Computed values

Formula & Symmetry & Case & measured & Functional & Remark & Result \\
\hline
Ti$_6$ZrGe$_4$ & R$\bar{3}$m, #166 & (0001)-oriented surface, d$_{slab}$ = 7.0 Å & - & r2SCAN+SOC & - & density of electronic states g(E) within roughly 0.2 eV on either side of the Fermi level 1.248 states/eV per atom \\
TaSeS & Cm & - & - & rVV10 & - & mean interatomic distance between sulfur and its 3 nearest neighbouring atoms 2.494 Å; mean interatomic distance between selenium and its 3 nearest neighbouring atoms 2.637 Å \\
Ga$_5$InP$_3$Sb$_3$ & P1, #1 & neutral native In interstitial, 24-atom supercell, referenced to the pure elements & - & r2SCAN & doubtful & energy of formation 2.50 eV \\
Ag$_4$AuPd & C2/m, #12 & neutral vacant Ag site (next to 7 Ag, 2 Au and 3 Pd), 36-site supercell & - & HSE06 & - & density of electronic states g(E) within roughly 0.4 eV on either side of the Fermi level 0.227 states/eV per atom \\
BaSbAs & P3m1, #156 & (11$\bar{2}$0)-oriented surface, d$_{slab}$ = 9.6 Å & - & r2SCAN+SOC & - & work function φ 3.48 eV \\
Mo$_4$Sc$_3$ & I4/mmm, #139 & (001)-oriented surface, d$_{slab}$ = 12.6 Å & - & HSE06 & - & computed energy band gap 0.00 eV \\
ordered CdSi$_{0.5}$Ge$_{0.5}$P$_{0.5}$As$_{1.5}$ & P1, #1 & - & - & vdW-DF3-opt2 & - & V/N 24.3 Å³ per atom \\
ZrS$_3$ & P2$_1$/m, #11 & - & band gap = 1.91 eV & DD-PBE0 & - & computed max. energy gap near E$_F$ 1.995 eV; computed energy separation between the highest filled and lowest empty states 1.995 eV \\